compound; symmetry; case; theory; remark; result; experiment
Ti₃Co₂NiSiGe₂; Pm; -; vdW-DF-cx; doubtful: it includes the strain energy of another functional's geometry; ΔE_f -0.70 eV/atom; -
beta-Si₃N₄; -; -; HSE06@PBE; -; calculated direct band gap 6.088 eV; Si3N4 (Fd-3m): band gap = 4.85 eV (powder, soft X-ray emission and absorption)
PtZnO2; P4/nmm; sheet, 1 layer; HSE06@PBE; -; ionisation energy 6.71 eV; -
La3Sc; Imm2; (100) surface, 3.6 Å film; GGA-PBEsol; -; "mean distance to the closest neighbouring atom 3.444 Å; slab thickness between the outermost nuclei 2.069 Å; closest atom–atom distance 3.435 Å"; -
HfZrNbN₃; P3m1; -; r²SCAN; -; volume 11.5 Å³ per atom; -
(001) ZnSnO₃ surface; C2/m; 18.0 Å film; rigid-ion Morse (force field); -; specific surface energy 1.07 J/m^2; -
Y₂Sc₆AlGaN₁₀; P1; -; GGA-PBEsol; doubtful: the gap is so narrow that the bands may be inverted; effective mass of electrons 0.26 m0; -
Cd₆Te₂S₃Se; Cm; -; GGA-PBEsol; -; "density ρ 5.409 g cm⁻³; mean distance to the closest neighbouring atom 2.595 Å; a 15.94 Å; lattice parameter b 4.315 Å; c-axis length 10.23 Å; angle β between the conventional lattice vectors a and c 105.5 deg"; -
Mg₃SeTe₂; Immm; -; revPBE; -; volume 25.8 Å³ per atom; -
(010) monoclinic InTaO₄ surface; -; 11.6 Å film; HSE; -; ionisation energy 8.09 eV; -
Sn2GeTe3Se3; -; sheet; PET-MAD-S 1.6 (machine-learned potential); -; ΔE_f -0.12 eV/atom; -
hexagonal Na3Sb; P63/mmc; Ge substituting for Sb, 1 in 6; BLYP+D3(BJ); -; "net spin magnetization integrated over the cell 0.999 μ_B; maximum spin magnetic moment on a single atom 0.442 μ_B"; -